According to DFT (r2SCAN), Al2LaO6Sc in P-3m1 has an atomic volume of 11.8 Å3/atom.
At the DFT (r2SCAN) level, AgCMnSc2 in P4/mmm shows a DOS near E_F (about ±0.4 eV) of 0.478 states/eV per atom and a max. atomic spin moment m_s of 3.367 Bohr magnetons.
At the SevenNet-0 (machine-learned potential) level, InS6Y3 in Cmc21 (uniaxial strain ∥ [100]: -2.25%) shows an atomic volume of 23.7 Å3/atom.
According to DFT (LDA), cubic calcium metasilicate perovskite (P = 9 GPa) has a harmonic average of the effective mass of holes over crystal directions of 0.843 m_e.
According to DFT (LDA), CGaMoTi in P-3m1 (remark: doubtful: it includes the strain energy of another functional's geometry) has an enthalpy of formation of -0.53 eV/atom.
According to optB88-vdW, Rh5Fe in P4/mmm (at 15 GPa) (remark: not the ground state) has a DOS near E_F (about ±0.2 eV) of 1.202 states/eV per atom, a spin polarisation in the vicinity of the Fermi level of 4.95 % and a max. atomic spin moment m_s of 2.161 Bohr magnetons.
At the HISS+SOC level, Au2Ba2LuTe6Y in C2/m shows a theoretical band-gap energy of 1.09 eV.
In the lab, unstrained AuCu (P4/mmm) shows a volume of 14.39 Å³/atom (diffraction). According to AM05, AuCu in Pm-3m (-1.2% biaxial strain in the (001) plane) has an atomic volume of 14.3 Å3/atom.
At the PET-OMat-S (machine-learned potential) level, MnS6Y2Zr in R3 (+1.6% (10-10) biaxial strain) shows an atomic volume of 23.3 Å3/atom.
Measurements on unstrained FeB (Pnma) find a volume of 8.23 Å³/atom (300 K, diffraction). At the TPSS level, FeB (iron monoboride) in Cmcm (uniaxial strain ∥ [010]: +1.5%) (remark: doubtful) shows an atomic volume of 8.0 Å3/atom.
According to hybrid DFT (HSE06), ordered Ta0.5Nb0.5Co2 in P-3m1 (remark: doubtful) has an atomic volume of 13.5 Å3/atom.
According to OFR2, Cr2N4NbW4Zr in I4mm has a DOS near E_F (about ±0.4 eV) of 0.359 states/eV per atom.